Calculated properties

- kesterite-type ZnCu2GeTe4, +1.6% equibiaxial strain in (001): DFT-PBEsol average volume per atom 27 A^3/atom
- VTaN2 in No. 187, 6 GPa: AM05 near-Fermi-level density of states (DOS, window half-width ≈ 0.2 eV) 0.092 states/eV per atom
- CoNi2Fe3 in P3m1: DFT-PBEsol ΔHf 0.0 eV per atom
- CeO in Fm-3m, -1.5% biaxial strain in the (111) plane, other dimensions held: DFT-PBE Fermi-surface average of vF 1.337 10⁵ m/s
- Zn2Cd4S3Se3 in No. 156: HSE06@PBE calculated band gap Eg 1.4 eV
- Li2VP2O8 in Cc: PBE+U ΔHf -2.7 eV per atom
- potassium plumbate in No. 63: MACE-MPA-0 (machine-learned potential) wavenumber of the lowest-lying optical phonon at the Brillouin zone centre (negative if imaginary) -97.80 cm^-1
- Ge4SSe2Te in No. 6, uniaxially strained by +3% along [010]: HSE06@PBE calculated Eg (direct) 0.880 eV
- ordered Bi2Te1.5Se1.5, ultrathin sheet, +0.75% equibiaxial in-plane strain: HSE06@PBE CBM depth below vacuum 4.7 eV
- Al2RhIr in No. 123, +1% equibiaxial strain in (001): DFT-PBEsol (remark: without LO-TO splitting) highest Γ-point phonon frequency 420 cm^-1
- Hf2Si2PI in No. 99, uniaxially strained by -1% along [001]: DFT-PBEsol average transverse strain 0.180 %
- SnGe2Si3N8 in Pm, +2.4% biaxial strain in the (001) plane: PBE0@PBE calculated Eg (direct) 4.553 eV
- BaKI3 in No. 62: HSE06@PBE calculated band gap Eg 4.8 eV
- rhombohedral LaAlO3 in No. 167: PET-OMat-S (machine-learned potential) average volume per atom 11 A^3/atom [measured: volume = 11.05 Å³/atom (diffraction)]
- CSi7 in No. 25: DFT-r2SCAN elastic Debye temperature θD 715.9 K
- AlIn5P6 in Cm: DFT-PBE calculated density 4.297 g/cm^3, ⟨dNN⟩ 2.492 Å, a 7.193 Å, lattice parameter b 12.46 Å, unit-cell edge length c 7.193 Å, conventional unit cell angle β 109.4 °
- HfTiS4 in P-3m1, +1% biaxial strain in the (0001) plane: DFT (LDA) E(ε) − E(0) 1.753 meV/atom, mean in-plane stress σ∥ (positive = tensile) 1.757 GPa
- AlGa2In2As5 in No. 160, R3m ordering, 14% unlike pairs: MACE-MPA-0 (machine-learned potential) average volume per atom 26 A^3/atom
- Zn6CuO7 in No. 44: DFT-PBE largest atomic spin magnetic moment 0.553 μB
- CuLiS in No. 194: GW (G₀W₀@PBE) calculated band gap Eg 1.3 eV [measured: CuLiS (phase not stated): optical gap = 2.5 eV (forbidden direct transition assumed, sputtered film, optical transmission and reflection)]
- Mo2WNbS8 in No. 187: GFN1-xTB (tight binding) (remark: doubtful: it relaxed to a cell whose proportions differ from the given one's by over 8%) single-crystal elastic constant C33 90.33 GPa, single-crystal elastic constant C44 3.81 GPa, isotropic Poisson ratio (VRH) 0.328
- GaBNSb in No. 187: PBE+D3(BJ) Hill-averaged shear modulus GH 30.69 GPa, polycrystalline Young's modulus (Hill) 79.29 GPa, single-crystal elastic constant C11 289.4 GPa, single-crystal elastic constant C12 114.3 GPa, single-crystal elastic constant C13 6.75 GPa, single-crystal elastic constant C33 33.72 GPa
- mercury sulfide in No. 194: DFT-r2SCAN calculated density 8.908 g/cm^3, ⟨dNN⟩ 2.790 Å, a 3.881 Å, unit-cell edge length c 6.651 Å, closest interatomic contact involving mercury 2.790 Å [measured: HgS (phase not stated): density = 8.1 g/cm³]
- CuTa in No. 166: DFT-PBE ΔHf 0.3 eV per atom